Simulation summary

Within vdW-DF2, La2ZrS5 [Pnma] is found to have a formation energy per atom of -2.18 eV/atom.

CsTbCdSe3 [Cmcm] was studied in PBE0, where its formation energy per atom equals -1.58 eV/atom.

Within optB86b-vdW, Magnéli phase tetravanadium heptoxide is found to have a lattice parameter a of 5.508 Å, a b of 6.760 Å, a unit-cell edge length c of 7.005 Å, a lattice angle α of 64.42 deg, a β of 70.68 deg and a γ of 75.21 deg. Experimentally, it has a = 5.504 Å (four-circle X-ray diffraction, on the paper's own axes).

Within r2SCAN+rVV10, rock salt strontium sulfide [Fm-3m] is found to have an ε_inf of 4.32. Experiment gives SrS (Fm-3m) an electronic permittivity of 4.36 (rock-salt).